DFT (r2SCAN) predicts that delafossite CuInO2 in R-3m has a wavenumber of the lowest-lying optical phonon at the Brillouin zone centre (negative if imaginary) of 122.3 1/cm.
DFT (LDA) predicts that stishovite (silica) (sheared by +1.2% between the [100] and [001] axes) (remark: without LO-TO splitting) has an ω_max(Γ) of 944 1/cm. As measured, unstrained SiO2 (P42/mnm) has a highest zone-centre phonon of 966.2 cm⁻¹ (Raman).
DFT (LDA) gives ZrGeTe in P4/nmm, no. 129 a G_Hill of 56.73 GPa, a Hill-averaged Young's modulus of 142.8 GPa, a single-crystal elastic constant C11 of 176.1 GPa, a single-crystal elastic constant C12 of 68.04 GPa, a single-crystal elastic constant C13 of 82.66 GPa and a single-crystal elastic constant C33 of 101.3 GPa.
HSEsol gives Al4P2AsSb in Pm a calculated Eg of 1.28 eV.
DFT-PBE gives Sc₂CN in R-3m, no. 166 an incompressibility of 173 GPa.
DFT-PBE predicts that Pb2TiSnO6 in P4/mmm has a single-crystal elastic constant C33 of 260.2 GPa and a single-crystal elastic constant C44 of 85.10 GPa.
optB88-vdW gives Ba₂ZrTiO₆ in Fm-3m, no. 225 (+1% uniaxial strain parallel to [001]) (remark: doubtful: it includes the strain energy of another functional's geometry) an E(ε) − E(0) of -1.888 meV per atom.
DFT-PBE predicts that MgCu₂O₄ in I4₁/a, no. 88 (at 6 gigapascals) has a volume per atom of 9.6 Å³ per atom.
GW (G0W0@PBE) predicts that wurtzite aluminum nitride in P6₃mc, no. 186 has a calculated Eg of 5.78 eV. Experiment gives it a band gap of 6.28 eV (wurtzite, 300 K).
DFT (r2SCAN) gives Cu3Au-type MnNi₃ a net magnetization of 1.37 μB/atom. In the lab, it shows a saturation moment per atom of 1.02 μB (atomically ordered).
PET-OMAD-S (machine-learned potential) predicts that Cu₂ZrBi₂ in P-3m1, no. 164 has a wavenumber of the lowest-lying optical phonon at the Brillouin zone centre (negative if imaginary) of 57.57 1/cm.
DFT (LDA) predicts that Mg₂HgO₃ in P-3m1, no. 164 (remark: doubtful) has a harmonic average of the effective mass of holes over crystal directions of 1.403 m_e.
DFT (LDA) gives Sn3Si5 in Cm (-2.4% uniaxial strain along [100]) an E(ε) − E(0) of 5.609 meV per atom and a uniaxial stress (+ tensile, − compressive) of -3.033 GPa.
DFT-PBE predicts that Ti₂IrPtSi₄ in Pm, no. 6 has a formation energy per atom of -0.53 eV atom⁻¹.
PET-MAD-S 1.6+D3(BJ) (machine-learned potential) predicts that a two-dimensional crystal of gallium telluride (uniaxial strain of +3% in the sheet plane, transverse to the shortest primitive vector) has an E(ε) − E(0) of 5.697 meV per atom and an in-plane uniaxial stress (+ tensile, − compressive) of 1.684 N/m.
PBE+D3(BJ) gives VZr3S2Se6 in Pm a DOS within ~0.4 eV of EF of 0.359 states/eV per atom, a degree of spin polarisation around EF of 59.27 % and a largest local magnetic moment (spin contribution) of 1.234 Bohr magnetons.
BLYP predicts that CsCl-type nickel monoaluminide (at 3 gigapascals) has a DOS within ~0.2 eV of EF of 0.420 states/eV per atom and a mean Fermi velocity ⟨vF⟩ of 7.070 10⁵ m/s.
DFT-PBEsol predicts that NiW₂ in Fm-3m, no. 225 (using the NiCu₂ cell parameters) has a net magnetization of 0.00 μB/atom.
HSE06@PBE gives cubic aluminum antimonide (+3% biaxial strain parallel to (110)) a calculated minimum vertical band gap of 1.334 eV. As measured, unstrained AlSb (zincblende, F-43m) has a smallest direct gap of 2.39 eV (at zone centre, extrapolated to 0 K).
revPBE gives aluminum hydride in R-3c, no. 167 (-0.75% biaxial strain parallel to (10-10)) a volume per atom of 8.6 Å³ per atom. When unstrained AlH3 (Pnnm) is measured, the volume is 9.52 Å³/atom (293 K, diffraction).
DFT-PBEsol predicts that GaAlAsSb in R3m, no. 160 has a wavenumber of the lowest-lying optical phonon at the Brillouin zone centre (negative if imaginary) of 52.68 1/cm.
HSE06@PBE gives Mg₃GeO₄ in Cm, no. 8 (+3% biaxial strain parallel to (010)) a calculated minimum vertical band gap of 3.586 eV.
DFT (LDA) gives ordered Ga₀.₅Al₀.₅N in P3m1, no. 156 (+1% uniaxial strain parallel to [0001]) a calculated minimum vertical band gap of 2.974 eV.
DFT-PBE gives a sheet of WSSe (remark: doubtful) an ionization potential of 5.47 eV.
PBE+U gives Y₂NiSi₄O₁₂ in C2/m, no. 12 a formation energy per atom of -3.29 eV atom⁻¹.
PW91 predicts that HfZr₂TiN₄ in Cm, no. 8 (remark: doubtful: it includes the strain energy of another functional's geometry) has a formation energy per atom of -1.94 eV atom⁻¹.
DFT-PBE gives Cd₃SeTe₂ in I-4m2, no. 119 a single-crystal elastic constant C33 of 50.91 GPa, a single-crystal elastic constant C44 of 17.08 GPa, a Hill-averaged Poisson ratio of 0.354, a polycrystalline longitudinal sound velocity of 3.237 km/s, a vt (polycrystal) of 1.538 km/s and an elastic-constant Debye temperature TD of 158.8 K.
DFT-PBEsol gives magnesium germanium nitride in P3m1, no. 156 (at 12 gigapascals) a volume per atom of 11.1 Å³ per atom.
TASK predicts that rutile (titanium dioxide) (at 3 gigapascals) has a harmonic average of the effective mass of holes over crystal directions of 2.639 m_e. In experiments on TiO2 (anatase, I41/amd) at ambient pressure, the hole mass is 0.8 m_e (298 K).
MACE-MPA-0 (machine-learned potential) gives RuCoSi2 in P21 a G_Hill of 119.6 GPa, a Hill-averaged Young's modulus of 303.2 GPa, a Hill-averaged Poisson ratio of 0.268, a polycrystalline longitudinal sound velocity of 7.120 km/s, a vt (polycrystal) of 4.010 km/s and an elastic-constant Debye temperature TD of 579.1 K.
DFT (LDA) gives a two-dimensional crystal of ordered SnSe₀.₅Te₀.₅ (remark: doubtful) a me* of 0.11 m_e.
DFT (r2SCAN) gives Ge₂HfTiO₆ in P4/mmm, no. 123 (using the Sn₂HfTiO₆ cell parameters) (remark: doubtful) a harmonic average of the effective mass of holes over crystal directions of 1.611 m_e.